Calculated properties

compound & symmetry & case & theory & remark & result & experimental value \\
\hline
sodium gallium chloride (Na$_{4}$GaCl$_{5}$) & C2/m & - & r2SCAN & - & volume per atom 23.0 Å3/atom & - \\
mercury lead sulfide (Hg$_{2}$PbS$_{3}$) & P$\bar{3}$m1 & - & HSE06 & doubtful: it includes the strain energy of another functional's geometry & E$_{form}$ -0.18 eV/atom & - \\
Ru$_{3}$Ir intermetallic & P3m1 & (0001) biaxial strain, ε$_{∥}$ = -3.6%, ε$_{⊥}$ = 0 & r2SCAN & - & DOS near E$_{F}$ (about ±0.4 eV) 0.736 states/eV per atom; ΔE vs. the undeformed cell 107.1 meV/atom; half-trace of the in-plane stress tensor (compression negative) -38.46 GPa & - \\
α-cristobalite silicon dioxide & - & - & PBEsol & without LO-TO splitting & highest Γ-point phonon frequency 1177 cm⁻¹ & highest zone-centre phonon 1196 cm⁻¹ (powder, infrared spectroscopy) \\
niobium ruthenium iridium oxide (Nb$_{2}$RuIrO$_{8}$) & Imm2 & +0.5% isotropic strain within the (001) plane & r²SCAN+SOC & - & maximum site-projected spin moment 0.714 μ_B; maximum on-site orbital magnetic moment (absolute value) 0.045 μ_B & - \\
zinc lanthanum gold telluride (Zn$_{2}$LaAuTe$_{4}$) & P2/m & pressurized to 3 GPa & PET-OMat-S (machine-learned potential) & - & volume per atom 26.4 Å3/atom & - \\
lead cadmium sulfide (PbCdS$_{2}$) & P3m1 & - & r2SCAN & - & m$_{e}$* 0.42 m0 & - \\
gold tin indium antimonide (AuSn$_{4}$InSb$_{4}$) & P2 & [001] axis strained by -1.5%, remaining dimensions unchanged & PBEsol & - & average nearest-neighbor distance 2.908 Å; distance from antimony to the closest atom in its first coordination shell 2.896 Å; longest Sb–neighbour distance in the first coordination sphere 3.588 Å & - \\
TiAu4 & I4/m & +3% uniaxial strain along [110], other dimensions held & PBEsol & - & DOS near E$_{F}$ (about ±0.2 eV) 0.669 states/eV per atom; ΔE vs. the undeformed cell 9.899 meV/atom; axial stress under uniaxial loading (tensile positive) 6.120 GPa & - \\
Ba$_{2}$IrAu intermetallic & R3m & - & revTPSS & - & ⟨v$_{F}$⟩ 2.221 10⁵ m/s & - \\
lithium cerium antimonide (Li$_{3}$CeSb$_{2}$) & P$\bar{3}$m1 & +1.2% shear, axes [11$\bar{2}$0] and [1$\bar{1}$00] & PBEsol & - & average nearest-neighbor distance 2.805 Å; distance from lithium to the closest atom in its first coordination shell 2.706 Å; longest Li–neighbour distance in the first coordination sphere 3.184 Å & - \\
NiAs-type aluminium phosphide & P6$_{3}$/mmc & -0.75% isotropic strain within the (11$\bar{2}$0) plane & r2SCAN & - & volume per atom 15.8 Å3/atom & - \\
Re$_{3}$Ir intermetallic & Pm$\bar{3}$m & -1% isotropic strain within the (001) plane & SCAN & - & volume per atom 14.0 Å3/atom & - \\
Y$_{3}$AsO$_{6}$ & R$\bar{3}$ & - & PBEsol & without LO-TO splitting & highest Γ-point phonon frequency 561 cm⁻¹ & - \\
barium lanthanum magnesium sulfide (BaLa$_{2}$MgS$_{5}$) & I4/mcm & uniaxial strain ∥ [110]: +2% & r2SCAN & - & cell parameter a 8.083 Å; lattice parameter c 13.89 Å; theoretical density 4.389 g cm⁻³; average nearest-neighbor distance 2.657 Å; distance from barium to the closest atom in its first coordination shell 3.445 Å; longest Ba–neighbour distance in the first coordination sphere 3.491 Å & - \\
chromium vanadium molybdenum nitride (CrVMoN$_{3}$) & P3m1 & - & PBEsol & doubtful & bulk modulus K 314 GPa & - \\